DFT results

Measurements on unstrained C (Fd-3m) find a volume of 5.67 Å³/atom (303 K, diffraction). According to PBE+D3(BJ), C (space group Fd-3m) (-1% biaxial strain in the (001) plane) has a volume of 5.5 Å³/atom.

At the PET-MAD-S 1.6 (machine-learned potential) level, HfTiV2Si4 (space group Pmmm) shows a formation energy of -0.33 eV/atom.

According to r²SCAN, tetragonal K2TaBiO6 (space group P4/mmm) (remark: doubtful) has a density of states within about 0.2 eV of the Fermi level of 0.179 states/eV per atom.

At the PBEsol level, monoclinic Sc2YN3 (space group C2/m) (on the lattice of Sc2InN3) shows a computed band gap of 0.00 eV.

According to WC, cubic NiHgF3 (space group Pm-3m) has a density of states within about 0.2 eV of the Fermi level of 0.479 states/eV per atom, a spin polarisation near the Fermi level of -4.54 % and a largest spin moment on one atom of 1.712 μB.

Experiment gives unstrained Ag3Sn (Pmmn) a band gap of 0 eV (a metal, no gap). According to PBE, epsilon-Ag3Sn (-0.8% uniaxial strain along [001]) has a computed band gap of 0.00 eV.

At the PBE level, hexagonal Gd2O2S (space group P-3m1) shows a magnetic moment of 2.80 μB/atom.

According to RPBE+D3, MgZnNBr (space group R3m) (at 1.5 GPa) has an electron effective mass of 0.16 m_e.

At the PBEsol level, Bi2AlGaO6 (space group R3) shows an electron effective mass of 0.50 m_e.

At the RPBE level, Ni2HfSnO6 (space group R3) shows a volume of 11.9 Å³/atom.

At the MACE-MPA-0 (machine-learned potential) level, hexagonal Ru6AgNi (space group P-6m2) (remark: without LO-TO splitting) shows a highest zone-center phonon of 232 cm-1.

As measured, unstrained CdCl2 (R-3m) has a volume of 24.94 Å³/atom (diffraction). At the r2SCAN+D3(BJ)-ATM level, CdCl2 (space group R-3m) (-1% biaxial strain in the (0001) plane) shows a volume of 24.8 Å³/atom.